Computed values

compound; symmetry; system; functional; result; experiment
Cr2Ge2STe3; R3m; -; PBEsol; cell volume per atom 22.0 Å^3/atom; -
Ti3Co2Cu; P-3m1; -; PET-OMat-S (machine-learned potential); "polycrystalline shear modulus in the Voigt-Reuss-Hill approximation 39.06 GPa; aggregate Young's modulus Y (VRH) 107.8 GPa; elastic modulus C11 210.6 GPa; elastic modulus C12 133.7 GPa; elastic modulus C13 111.8 GPa; elastic modulus C33 216.3 GPa"; -
La2Au; R-3m; -; PET-OMat-S (machine-learned potential); formation enthalpy -0.42 eV/atom; -
Cd6Zn2SSe7; P3m1; +4.5% (0001) biaxial strain; r2SCAN+SOC; "E_strain 28.31 meV atom⁻¹; mean biaxial stress (tension positive) 3.579 GPa"; -
MgY2Ag; Fm-3m; -; PBEsol+SOC; "electronic DOS in a window of about ±0.2 eV centered on the Fermi energy 1.204 states/eV per atom; Fermi velocity averaged over the Fermi surface 2.439 10⁵ m/s"; -
OsAu5; Cmmm; -; r²SCAN; formation enthalpy 0.46 eV/atom; -
NbIrCuAl; F-43m; -; r²SCAN; cell volume per atom 14.6 Å^3/atom; -
VIr; P21/m; -; r²SCAN; "electronic DOS in a window of about ±0.2 eV centered on the Fermi energy 0.908 states/eV per atom; Fermi velocity averaged over the Fermi surface 3.405 10⁵ m/s; intraband plasma frequency ω_p (isotropic average) 5.108 eV; directionally averaged resistivity–mean free path product 8.140 10⁻¹⁶ Ω m²"; -
InAlB2SbP3; Pmm2; -; PBEsol; compression modulus 91 GPa; -
Sc4ZrRh; P4/mmm; -; PET-OMat-S (machine-learned potential); compression modulus 71 GPa; -
zinc-blende SrTe; -; -; r2SCANh; theoretical band gap 3.70 eV; SrTe (Fm-3m): smallest direct gap 3.6 eV (optical spectroscopy)
NbVS3Te; P3m1; -; rVV10; formation enthalpy -0.89 eV/atom; -